First-principles data

| formula | space group | functional | bulk modulus [GPa] | expt. |
|---|---|---|---|---|
| Ca4RhGa3 | Pmm2 | r2SCAN | 42 | - |
| PtSi3Y3 | C2/m, monoclinic | r2SCAN | 105 | - |
| Ga12RuSc4 | Im-3m, cubic | r2SCAN | 97 | - |
| TiRh2Zn | P4/mmm | r2SCAN | 205 | - |
| V2Pt9In | P4/mmm | r2SCAN | 240 | - |
| Cu2ZnGeSe2S2 | Fmm2 | r2SCAN | 75 | - |
| AgPt8 | P-31m, trigonal | r2SCAN | 250 | - |
| NbVW6 | Cmmm, orthorhombic | r2SCAN | 286 | - |
| B6Co2La5 | R-3m, rhombohedral | r2SCAN | 74 | - |
| C9H10NO9Tb | P-1, triclinic | r2SCAN+rVV10 | 20 | - |
| Co5Ir2 | C2/m, monoclinic | r2SCAN | 226 | - |
| Mg2Zr | I4/mmm | r2SCAN | 58 | - |
| HfTi3Al2 | P-3m1 | r2SCAN | 120 | - |
| Co2FeGeO6 | R3, rhombohedral | r2SCAN+U | 217 | - |
| HfTiMoNi | P4mm | r2SCAN | 164 | - |
| P2Pd8Sr | C2/m, monoclinic | r2SCAN | 140 | - |
| C2HoKO6 | C2/c, monoclinic | r2SCAN | 66 | - |
| Ni3IrPt4 | I4/mmm | r2SCAN | 250 | - |
| C4H8N4 | P21/c | r2SCAN+rVV10 | 13 | - |
| gamma-Ca2O4Si | Pnma, orthorhombic | r2SCAN | 99 | Ca2O4Si (P21/c): bulk modulus 103 GPa (powder) |
| La3CO2 | Immm | r2SCAN | 117 | - |
| Ge6Ir7Y4 | Im-3m, cubic | r2SCAN | 171 | - |
| Gd2(CN2)NI | Cmmm | r2SCAN | 86 | - |
| CoFePtRh | I-4m2, tetragonal | r2SCAN | 209 | - |
| KN3NpO11 | C2/c, monoclinic | r2SCAN | 15 | - |
| Ca2Ga3Ni2 | C2/m, monoclinic | r2SCAN | 75 | - |
| CGaMnV | P-3m1, trigonal | r2SCAN | 175 | - |
| In4Pt3 | R-3m, rhombohedral | r2SCAN | 113 | - |
| Na2NiCrF7 | Imma | r2SCAN+U | 68 | - |
| Hf2ScTiZr4 | P4/mmm, tetragonal | r2SCAN | 90 | - |
| Al2InY5 | I4/mcm, tetragonal | r2SCAN | 56 | - |
| C15H13KN2OS2 | P-1, triclinic | r2SCAN+rVV10 | 12 | - |